Computed values

Calculations on tetragonal PbTiO3 [P4mm, #99] with GW (G0W0 from LDA) yield a theoretical lowest direct band-gap energy E_dir of 4.316 eV.
With PBE, we obtain for cubic BaSnO3 [Pm-3m, #221] (biaxially strained by +2.4% in the (110) plane) (remark: doubtful: the gap is so narrow that the bands may be crossed or inverted) a theoretical lowest direct band-gap energy E_dir of 0.501 eV. Experiment gives unstrained BaSnO3 (cubic perovskite, Pm-3m) a smallest direct gap of 3.57 eV (single crystal, 300 K, STEM-EELS).
Calculations on S [P3_121, #152] with PBE+D3(BJ) yield a theoretical lowest direct band-gap energy E_dir of 2.195 eV.
Calculations on Al2 B1 In1 N4 [Cm, #8] (under an applied pressure of 6 GPa) with r2SCAN yield a theoretical lowest direct band-gap energy E_dir of 2.479 eV.
With B3LYP, we obtain for Br1 Cl2 Cs1 Sr1 [P4/mmm, #123] a theoretical lowest direct band-gap energy E_dir of 6.341 eV.
With PBE0@PBE, we obtain for Ag1 Bi1 O2 [P4mm, #99] (remark: doubtful: the step to a band edge, which was taken from another method's bands, may not hold here) a theoretical lowest direct band-gap energy E_dir of 2.314 eV.
With HSE06, we obtain for Al1 B1 P2 [P3m1, #156] a theoretical lowest direct band-gap energy E_dir of 1.746 eV.
With rSCAN, we obtain for Al1 As2 Li1 O7 [C2, #5] a theoretical lowest direct band-gap energy E_dir of 3.800 eV.